## HfV₂O₆ (P4₂/mnm)
hybrid DFT (HSE06) results
computed electronic band gap: 2.30 eV

## ZrNbB4 (P6/mmm)
DFT (r2SCAN) results
computed electronic band gap: 0.00 eV

## BaCu₃O₄ (Pm3̄n)
r²SCAN+U results
computed electronic band gap: 0.46 eV

## Ca₂Nb₂O₇ (calcium pyroniobate) (P1̄)
hybrid DFT (HSE06) results
computed electronic band gap: 5.57 eV
experiment: Ca2Nb2O7 (phase not stated): band gap = 4.3 eV (powder)

## La3SiTe2 (Fddd)
r²SCAN+rVV10 results
computed electronic band gap: 0.00 eV

## KYO2 (R-3m)
hybrid DFT (HSE06) results
computed electronic band gap: 5.62 eV

## SbAsTe₃ (C2/m)
hybrid DFT (HSE06) results
computed electronic band gap: 0.84 eV

## As₂Te₂S (P2₁/c)
hybrid DFT (HSE06) results
computed electronic band gap: 1.53 eV

## SrLu₂O₄ (strontium lutetium oxide) (Cmcm)
PBE0 results
computed electronic band gap: 5.47 eV

## Mg₂In₂Se₄S (P3̄m1)
DD-r²SCANH with spin-orbit coupling results
computed electronic band gap: 2.04 eV

## P₂Te₂O₉ (Cc)
hybrid DFT (HSE06) results
computed electronic band gap: 5.07 eV
experiment: band gap = 4.3 eV

## Sc2HgN (Cmcm)
DFT (r2SCAN) results
computed electronic band gap: 0.00 eV